Computed values

Crystal & Symmetry & System & Theory & Remark & Result & observed \\
\hline
HfTiN & Pmn2$_{1}$, #31 & - & PBE & - & density of states within about 0.2 eV of the Fermi level 0.467 states/eV per atom & - \\
Be$_{3}$ZnSi$_{4}$C$_{4}$S$_{4}$ & - & nanosheet & PBE+D3(BJ) & doubtful: it includes the strain energy of another functional's geometry & energy of mixing from BeSiCS and ZnSiCS as such sheets -5.463 meV/atom & - \\
CsRb3IrCuC4 & P3m1 & - & PBE & - & calculated band gap 0.77 eV & - \\
Mg$_{3}$ZnO$_{4}$ & Pm$\bar{3}$m, #221 & indium substitutional on magnesium, substitution level 1/12 & PET-OMat-S+D3(BJ) (machine-learned potential) & - & substitution energy 5.11 eV & - \\
Ba$_{4}$Cl$_{3}$F$_{5}$ & Pm, #6 & - & PBEsol & - & energy of formation -3.37 eV/atom & - \\
Ge$_{2}$BiSbTe$_{5}$ & Cm, #8 & silicon substitutional on antimony, substitution level 1/4 & PBEsol & - & lattice constant a 13.33 Å; lattice constant b 6.016 Å; lattice constant c 9.451 Å; mean distance from the doped site to its 6 nearest neighbours 2.879 Å; change in volume per atom -1.505 % & - \\
(100) Co$_{2}$NiSi$_{6}$ surface & Immm, #71 & 7.6 Å thick layer & PBE & - & mean distance to the nearest neighbour 2.321 Å; distance between the film's outermost nuclei 5.874 Å; shortest distance between two atoms 2.291 Å & - \\
MnFe2Ni & P4mm & - & MEAM (force field) & - & volume 11.8 Å³/atom & - \\
NbMn$_{2}$Al & Fm$\bar{3}$m, #225 & neutral manganese-site vacancy, supercell size: 32 atoms & PBE & - & mean outward shift of the defect site's first shell of neighbours -0.064 Å; largest shift of a host atom 0.094 Å & - \\
K$_{5}$Sr$_{2}$P$_{3}$ & I4/mmm, #139 & - & MACE-MPA-0+D3(BJ) (machine-learned potential) & - & shear modulus (Hill average) 15.03 GPa; Young's modulus (Hill average) 37.55 GPa; elastic constant C11 45.31 GPa; elastic constant C12 17.84 GPa; elastic constant C13 14.51 GPa; elastic constant C33 40.82 GPa & - \\
(10$\bar{1}$0) Ca$_{3}$Ag$_{3}$P$_{2}$As surface & P$\bar{6}$2m, #189 & 18.1 Å thick layer & LAK & doubtful & work function 2.47 eV & - \\
LiSbSe$_{2}$ & - & tin substitutional on antimony in a sheet, with 12.5% tin and +1% equibiaxial strain in the sheet plane & PBE+D3 & doubtful & work function 5.02 eV & - \\
Zr$_{3}$TiC$_{4}$ & Pm$\bar{3}$m, #221 & boron substitutional on carbon (next to 6 Zr), substitution level 1/16 & r²SCAN & - & density of states within about 0.4 eV of the Fermi level 0.166 states/eV per atom & - \\
indium monotelluride & R3m, #160 & nanosheet, 2L & r²SCAN+D3(BJ) & - & calculated band gap 1.28 eV & InTe (P63/mmc): band gap = 2.1 eV (film, 1 layer, scanning tunnelling spectroscopy) \\
(100) tetragonal hafnium oxide surface & - & 7.2 Å thick layer & LDA & - & ionization energy 6.22 eV & - \\
BaCd2Sb2 & P-3m1 & (10-11) surface, 7.3 Å film & PBEsol & - & surface energy 0.32 J/m2 & - \\
(11$\bar{2}$0) MgCd$_{2}$Zn$_{2}$Te$_{5}$ surface & R3m, #160 & 8.9 Å thick layer & r²SCAN & - & ionization energy 5.63 eV & - \\
TiTaCo$_{2}$Si$_{2}$ & Pmn2$_{1}$, #31 & - & MACE-MPA-0 (machine-learned potential) & without LO-TO splitting & top optical phonon 432 cm-1 & - \\
Ta6C5Si & C2/m & (100) surface, 14.6 Å film & r²SCAN+D3(BJ)-ATM & - & work function 3.93 eV & - \\
Pt2GeSi & Pmc21 & (010) surface, 18.0 Å film & PBEsol & - & mean distance to the nearest neighbour 2.423 Å; distance between the film's outermost nuclei 16.59 Å; shortest distance between two atoms 2.341 Å & - \\
(010) FeCoB$_{2}$ surface & Amm2, #38 & 7.2 Å thick layer & PBE & - & density of states within about 0.2 eV of the Fermi level 0.896 states/eV per atom; spin polarisation near the Fermi level -50.17 %; largest spin moment on one atom 2.139 μB & - \\
Ni6GaSn & P-6m2 & neutral Ni vacancy (site 1 of 2), 24-atom cell & LDA & - & density of states within about 0.4 eV of the Fermi level 0.895 states/eV per atom & - \\
Pb$_{5}$S$_{4}$Se & C2/m, #12 & neutral sulfur on the lead site (next to 4 S and 2 Se), supercell size: 30 atoms & PBE & - & mean outward shift of the defect site's first shell of neighbours 0.043 Å; largest shift of a host atom 0.304 Å & - \\
CdTeMoO$_{6}$ & P$\bar{4}$2$_{1}$m, #113 & zinc substitutional on cadmium, substitution level 1/4 & PBE+D3(BJ) & - & substitution energy -0.38 eV & - \\
indium & Cmce, #64 & - & PBEsol & - & density of states within about 0.2 eV of the Fermi level 0.246 states/eV per atom; mean Fermi velocity 7.480 10⁵ m/s & - \\
(010) Hf$_{3}$ZrN$_{4}$ surface & C2/m, #12 & 8.0 Å thick layer & LDA & - & work function 3.24 eV & - \\
HfZr2N3 & C2/m & O substituting for N (site 1 of 2), 5.56% O & PBE & - & density of states within about 0.4 eV of the Fermi level 0.321 states/eV per atom & - \\
(010) titanium dioxide surface & Pnma, #62 & 3.7 Å thick layer & LDA & - & ionization energy 8.14 eV & TiO2 (phase not stated): ionisation energy = 7.3 eV \\
zinc-blende cadmium telluride & F$\bar{4}$3m, #216 & antimony substitutional on tellurium, substitution level 1/16 & PBEsol & - & substitution energy 1.49 eV & - \\
Heusler-type trimanganese silicide & - & - & MACE-MPA-0 (machine-learned potential) & - & volume 10.9 Å³/atom & volume = 11.71 Å³/atom (diffraction) \\
nantokite (copper(I) chloride) & - & (110) facet, 5.8 Å thick layer & GLLB-SC & doubtful: the cells may differ in a second way, such as a distortion that only some of them made, so their differences needn't come from the stated change & calculated smallest direct gap 3.617 eV & bulk CuCl (F-43m): band gap = 3.4 eV (direct) \\
TiAu4 & I4/m & (110) surface, 13.6 Å film & PBE & - & work function 5.00 eV & - \\